Formula  Space group  System  Method  Remark  Work function Φ [eV]  experiment
NiPt₄Fe₅  Pmmm  (110) facet, film thickness 6.5 Å  PBEsol  -  5.14  -
Cu₅Ag₂  R-3m  (0001) facet, film thickness 14.8 Å  PBEsol  doubtful  4.67  -
IrB₃  P-6m2  (11-20) facet, film thickness 5.8 Å  r2SCAN  -  5.61  -
CuAu₅  P4/mmm  (110) facet, film thickness 6.1 Å  r2SCAN  -  5.06  -
MnPdS2  R-3m  (11-20) surface, 7.8 Å film  r2SCAN  -  5.05  -
Pd₂CaPAs  I4mm  (100) facet, film thickness 4.2 Å  r2SCAN  -  3.90  -
TiZrSe₂Te₂  Pm  nanosheet, 1-layer  rVV10  -  5.14  -
Al₃Ni  Pnma  (001) facet, film thickness 9.6 Å  BEEF-vdW  -  4.20  -
Co3Cu4  I4mm  (100) surface, 6.2 Å film  r2SCAN  -  4.43  -
V₂NbC  Cmcm  (010) facet, film thickness 13.2 Å  PBEsol  -  4.01  -
Sn₇Au₂Ni₄  -  (001)-oriented slab, approximately 8 Å thick, indexed in the ordered unit cell, with Si on the outermost Sn sites  HSE06  -  4.84  -
HfTi2C3  I4/mmm  (100) surface, 9.4 Å film  r²SCAN+SOC  -  3.63  -
Rh₂Ru  I4/mmm  (001) facet, film thickness 17.0 Å  r²SCAN+SOC  -  4.80  -
Al₅GaNi₆  Cmmm  (010) facet, film thickness 12.2 Å  PBEsol  -  4.80  -
SnCdEu  P6₃mc  (10-10) facet, film thickness 16.9 Å  HISS  -  4.57  -
Zr₄S₅SeTe₂  Pm  nanosheet, 2 layers thick  LDA  doubtful  5.40  -
Ga₂PdRu  P4/mmm  (110) facet, film thickness 8.6 Å  PBEsol  -  4.85  -
Hf₂Si  P-62m  (10-10) facet, film thickness 6.3 Å  vdW-DF2  -  3.62  -
alpha-FeSi₂  -  (110) facet, film thickness 11.4 Å  r2SCAN  -  4.92  FeSi2 (Cmce): work function 4.7 eV (film, ultraviolet photoelectron spectroscopy)
AuMgSr₂  -  (110)-oriented slab, approximately 8 Å thick, indexed in the ordered unit cell, with Ag on the outermost Au sites  r2SCAN  -  2.56  -
Ni₅Nb₃Sb₅  C2  (100) facet, film thickness 13.8 Å  LDA  doubtful: the k-mesh, or the interpolation on it, may be too coarse  4.42  -
ZrAuIn  -  (10-10) film, about 12 Å thick (on the ordered crystal's own axes), with Ag for the outermost Au  LDA  -  4.13  -
Zn₂AgZr  Fm-3m  (110) facet, film thickness 11.3 Å  rev-vdW-DF2  -  4.47  -
TaZrHf₂S₈  C2/m  nanosheet, 1-layer  r²SCAN+D3(BJ)  -  5.26  -